DFT results

MACE-MPA-0 (machine-learned potential) gives Ag2HgZrS2TeSe (P1) a volume of 28.7 A^3/atom.

GGA-PBEsol predicts that orthorhombic Ti2VSi3 (Amm2, #38) has a volume of 13.6 A^3/atom.

r2SCAN+rVV10 gives Zr4FePd (P4/mmm) a volume of 19.1 A^3/atom.

LDA gives BeOsSn (I4mm) a volume of 13.9 A^3/atom.

r²SCAN predicts that Mg2AgInSe4 (I-42m) (at 1 GPa) has a volume of 26.6 A^3/atom.

PET-OMat-S (machine-learned potential) gives rhombohedral KAlSbH (R3m, #160) ((0001) biaxial strain, ε = -1%) a volume of 26.3 A^3/atom.

PET-OMAD-S (machine-learned potential) gives tetragonal Ga7NSb6 (I-4m2, #119) a volume of 25.3 A^3/atom.

SevenNet-0 (machine-learned potential) gives trigonal HfTi3Ga2N2 (P3m1, #156) a volume of 13.9 A^3/atom.

PET-MAD-S 1.6 (machine-learned potential) predicts that Bi2GeO5 (Cmc21) (+2% biaxial strain in the (001) plane) has a volume of 15.2 A^3/atom. When unstrained Bi2GeO5 (Cmc21) is measured, the volume is 14.46 Å³/atom (diffraction).

PET-OMAD-S (machine-learned potential) predicts that SrPtMg2Si (I4mm) has a volume of 21.7 A^3/atom.

MACE-MPA-0+D3(BJ) (machine-learned potential) gives CdAlSbS (R3m) a volume of 26.7 A^3/atom.

GGA-PBEsol predicts that Cs3NaAuI2Cl (Pm) has a volume of 46.0 A^3/atom.

PET-OMAD-S (machine-learned potential) gives tetragonal BeCdSi2As4 (I-4, #82) (-1.5% axial strain in the [001] direction) a volume of 21.1 A^3/atom.

rVV10 predicts that ReMoS3Te (P3m1) has a volume of 19.9 A^3/atom.

r2SCAN+D3(BJ) predicts that cubic YPd4Ag (F-43m, #216) has a volume of 17.2 A^3/atom.

SevenNet-0 (machine-learned potential) gives rhombohedral Sn3PbO6 (R3, #146) a volume of 19.1 A^3/atom.